First-principles data

| compound | symmetry | case | measured | method | remark | result |
|---|---|---|---|---|---|---|
| V2CoNi2Si4 (11-20) | P3m1, #156 | t_film = 3.8 Å | - | PBEsol+DMFT | - | largest lasting moment of a d shell in the paramagnet 2.761 μB; largest instantaneous moment of a d shell 3.111 μB |
| Zn25Cd2 | Cm, #8 | well-separated dopants | - | CHGNet 0.3.0 (machine-learned potential) | - | interaction energy of the pair (negative for attraction) -0.002 eV |
| Sr2AlGeAs | P-1, #2 | V_Sr⁰ center (8-fold site), 30-atom simulation cell | - | rev-vdW-DF2 | - | calculated widest gap near the Fermi level 0.423 eV; calculated gap between filled and empty levels 0.423 eV |
| ordered Ba0.25Sr0.75Si2 | P-3m1, #164 | - | - | r2SCAN | - | density of states within about 0.4 eV of the Fermi level 0.197 states/eV per atom; shear modulus (Hill average) 42.56 GPa; Young's modulus (Hill average) 103.3 GPa; elastic constant C11 138.5 GPa; elastic constant C12 38.81 GPa; elastic constant C13 29.46 GPa |
| ordered Cd0.75Hg0.25Se | Pm, #6 | P_Se center (site 3 of 4), x_P = 6.25% | - | B1WC | - | calculated widest gap near the Fermi level 0.469 eV; net spin moment of the cell 1 μB; largest spin moment on one atom 0.089 μB |
| Pb7Bi4Se13 | P-1, #2 | Se_Bi⁰ center (site 1 of 2), 48-atom simulation cell | - | AM05 | - | calculated gap between filled and empty levels 0.000 eV |
| La3NdS4F4 | I4mm, #107 | - | - | SevenNet-0 (machine-learned potential) | - | volume 19.0 Å³ per atom |
| ordered ZnSn0.5Ge0.5O3 | R3, #146 | - | - | PBEsol | - | volume 10.4 Å³ per atom |
| Ga2AlN2P | P63mc | neutral N vacancy (next to 1 Al and 3 Ga), 36-atom cell, from the pure elements | - | r2SCAN+D4 | - | formation energy 4.18 eV |
| FeZn2 | I4/mmm | (110) surface, 5.5 Å film | - | LDA | - | work function 3.79 eV |
| Cs2SnBr4I2 (100) | I4/mmm, #139 | t_film = 4.0 Å | - | r2SCAN | - | electron affinity 4.56 eV |
| SrScCuTe3 (010) | P2_1/m, #11 | t_film = 6.3 Å | - | LDA | - | electron affinity 4.10 eV |
| UAsTe | P4/nmm, #129 | P_Te center, on 1 of 8 sublattice sites | - | LDA+SOC | - | density of states within about 0.4 eV of the Fermi level 1.884 states/eV per atom; net spin moment of the cell 12.23 μB; largest spin moment on one atom 1.526 μB; largest orbital moment on one atom, in size 2.579 μB |
| Pd2NiSb6 | P-31m | (10-10) surface, 5.7 Å film | - | PBEsol | - | surface energy 0.78 J/m² |
| ZrP2O6F2 | P-3m1, #164 | 2D sheet, 1-layer slab | - | HSE06+D3 | - | mean distance to the nearest neighbour 1.561 Å; height between the outermost atoms 6.281 Å; lattice constant a 5.427 Å |
| Zr4IrGa | I422, #97 | - | - | rev-vdW-DF2 | - | density of states within about 0.4 eV of the Fermi level 1.081 states/eV per atom |
| alpha-zinc orthovanadate | - | - | band gap = 2.96 eV (powder, UV-vis absorption edge with integrating sphere) | mBEEF | - | calculated widest gap near the Fermi level 3.231 eV; calculated gap between filled and empty levels 3.231 eV |
| KNaPH (11-20) | P3m1, #156 | t_film = 9.9 Å | - | r2SCAN+D3(BJ)-ATM | - | surface energy 0.55 J/m² |
| Mo2SSe2Te | - | As substituting for Se (site 2 of 2) in a sheet, 1 in 12 | - | LDA | doubtful: it includes the strain energy of another functional's geometry | substitution energy 1.70 eV |
| Zr2NiZn3 | P63/mmc | - | - | HSE06 | - | density of states within about 0.4 eV of the Fermi level 0.573 states/eV per atom |
| Sr2LaIr6Si6 | Fmmm, #69 | - | - | r2SCAN | - | density of states within about 0.4 eV of the Fermi level 0.288 states/eV per atom; energy of mixing from SrIr2Si2 and LaIr2Si2 in the I4/mmm structure 0.112 meV/atom |
| AgInGeO4 (100) | I-4, #82 | t_film = 10.8 Å | - | SOGGA | - | electron affinity 6.12 eV |
| Sr2PtZn (010) | P2_1/m, #11 | t_film = 6.6 Å | - | r2SCAN | - | mean distance to the nearest neighbour 2.797 Å; distance between the film's outermost nuclei 4.600 Å; shortest distance between two atoms 2.471 Å |
| Ga4Al2P3Sb3 | P3m1, #156 | V_Al⁰ center (next to 3 P and 1 Sb), 36-atom supercell, referenced to the pure elements | - | PBEsol | doubtful | formation energy 2.65 eV |
| 4Hb-tantalum disulfide | - | I_S center (site 1 of 2), on 1 of 24 sublattice sites | - | r2SCAN+D3(BJ)-ATM | - | substitution energy 1.10 eV |
| MgPt6Sn | P4/mmm, #123 | V_Pt⁰ center (next to 2 Mg, 8 Pt and 2 Sn), 32-atom supercell, referenced to the pure elements | - | PBEsol | - | formation energy 1.46 eV |
| SrAgAuSnS4 | C2, #5 | - | - | PBEsol | - | bulk modulus 36 GPa |
| Pb4SnSTe4 (010) | Cm, #8 | t_film = 4.6 Å | - | PBEsol | - | surface energy 0.25 J/m² |
| Ta4N5 | I4/m, #87 | - | a = 6.84, c = 4.241 Å (tetragonal) | r2SCAN | - | lattice constant a 6.866 Å; lattice constant c 4.264 Å |
| Hf2CoAl8 | Cmmm, #65 | Sn_Al center (site 1 of 3), on 1 of 24 sublattice sites | - | PBEsol | - | density of states within about 0.4 eV of the Fermi level 0.385 states/eV per atom |
| CaSn2Te3 (10-10) | P-3m1, #164 | t_film = 15.4 Å | - | r2SCAN+rVV10 | - | calculated band gap 0.93 eV |
| Cs2BaCd2Se4 | C2/m, #12 | Cl_Se center (3-fold site), on 1 of 12 sublattice sites | - | MS1 | doubtful: it includes the strain energy of another functional's geometry | substitution energy 0.22 eV |